formula; symmetry; system; theory; remark; result; lab value
ScTaO4; Pc; -; HSE06; -; calculated E_gap 4.51 eV; -
orthorhombic ordered Cd0.5Hg0.5Cl0.75I1.25; Pmm2, orthorhombic; Au(Hg) (next to 4 I), 1 in 4; PBE+D3(BJ); -; "unit-cell parameter a 4.218 Å; unit-cell parameter b 4.329 Å; unit cell dimension c 22.95 Å; mean distance between the dopant and its 4 nearest neighbours 2.734 Å; per-atom volume change ΔV/V_0 -1.296 %"; -
elemental silicon; -; -; PET-OMat-S (machine-learned potential); -; "polycrystalline longitudinal sound velocity 8.528 km/s; transverse elastic wave velocity in the polycrystal 5.119 km/s; Debye temperature derived from elastic moduli 616.7 K"; longitudinal speed of sound 9050 m/s (average value), transverse speed of sound 5420 m/s (average value), Debye temperature 649 K (0 K, from elastic constants)
Ge2HSn2; -; atomically thin sheet; PBE+D3(BJ); -; DOS near E_F (about ±0.2 eV) 0.021 states/eV per atom; -
orthorhombic Ge2Na2Se5; Cmcm, orthorhombic; -; PBEsol; -; "unit-cell parameter a 13.32 Å; unit-cell parameter b 13.38 Å; unit cell dimension c 10.98 Å"; a = 13.507, b = 13.363, c = 11.034 Å (diffraction, on the paper's own axes)
orthorhombic Br2CoCrS2; Pmm2, orthorhombic; atomically thin sheet, 2 layers; rVV10; -; "average nearest-neighbor distance 2.380 Å; thickness t measured between outermost atomic centres 13.49 Å; average layer spacing d_avg 7.903 Å"; -
tetragonal HfNi2Si2; I4/mmm, tetragonal; (100) slab, 5.6 Å film; PBEsol; -; electron work function 4.69 eV; -
In3PAsSb; P3m1; (11-20) surface, 8.9 Å film; PBE+D3(BJ); doubtful: it includes the strain energy of another functional's geometry; surface formation energy 0.57 J/m²; -
Cd2PCl; R3m; (11-20) surface, 6.5 Å film; PBEsol; -; conduction band minimum below the vacuum level 4.00 eV; -
tetragonal LaC2; I4/mmm; -; r2SCAN+D3(BJ); -; "DOS near E_F (about ±0.2 eV) 0.312 states/eV per atom; average Fermi velocity 7.791 10⁵ m/s"; -
monoclinic ordered W0.5Mo0.5S1.75Se0.25; Cm, monoclinic; Cl(S) (site 4 of 7), 1 in 14; PBE+D3(BJ); -; "unit-cell parameter a 25.07 Å; unit-cell parameter b 3.158 Å; unit cell dimension c 5.480 Å; mean distance between the dopant and its 3 nearest neighbours 2.509 Å; per-atom volume change ΔV/V_0 -0.107 %"; -
cubic ordered Ca0.25Sr0.75; Pm-3m, cubic; (111) slab, 13.6 Å film; PW91; -; surface formation energy 0.49 J/m²; -
Ti8Si7Ge; C2/m; neutral Ti vacancy (site 1 of 3), 32-atom cell; r2SCAN+rVV10; -; DOS near E_F (about ±0.4 eV) 0.567 states/eV per atom; -
orthorhombic Br2Cl4Cs2Ti; Imm2, orthorhombic; (110) slab, 18.0 Å film; PBEsol; -; conduction band minimum below the vacuum level 4.38 eV; -
TaTi3Si4; Pmmm; Sb substituting for Si (site 2 of 2), 1 in 16; PBEsol; -; "unit-cell parameter a 3.563 Å; unit-cell parameter b 4.430 Å; unit cell dimension c 7.557 Å; mean distance between the dopant and its 12 nearest neighbours 2.888 Å; per-atom volume change ΔV/V_0 2.933 %"; -
InGaSe2; -; sheet; PBEsol+D3; -; CBM effective mass 0.16 m_e; -
tungsten disulphide; -; Sb(S) in a sheet, under -2% of biaxial strain in its plane, 1 in 24; GFN1-xTB (tight binding); -; "calculated largest spacing between adjacent energy levels near the Fermi level 1.579 eV; calculated energy gap between occupied and unoccupied states 0.000 eV"; -
hexagonal NbSe8W3; P-6m2, hexagonal; S(Se) (site 2 of 4), 1 in 24; r2SCAN+rVV10; -; DOS near E_F (about ±0.4 eV) 0.226 states/eV per atom; -
monoclinic NbPSe; C2/m, monoclinic; -; PBEsol; -; atomic volume 17.0 A^3/atom; NbPSe (Immm): volume 17.15 Å³/atom (diffraction)
monoclinic GeMoSi; C2/m, monoclinic; (110) slab, 12.0 Å film; r2SCAN; -; electron work function 5.00 eV; -
3C-SiC; F-43m; (110) surface, 15.4 Å film, hydrogen-capped; PBEsol+D3; -; conduction band minimum below the vacuum level 3.51 eV; -
monoclinic ordered Zn0.125Cd0.875S0.5Se0.375Te0.125; Pm, monoclinic; -; Stillinger-Weber (force field); -; atomic volume 26.3 A^3/atom; -
tetragonal ordered Mg0.5Zn0.5Cl2; P-4m2, tetragonal; Au(Mg), 1 in 4; rev-vdW-DF2; -; ΔE_sub 5.70 eV; -
trigonal Cl2INa3; P-3m1, trigonal; H(i)^×, under +2.4% of biaxial strain in the (0001) plane (on the ordered crystal's own axes), 24-atom cell; PBE; -; net μ_spin per cell 1 μB; -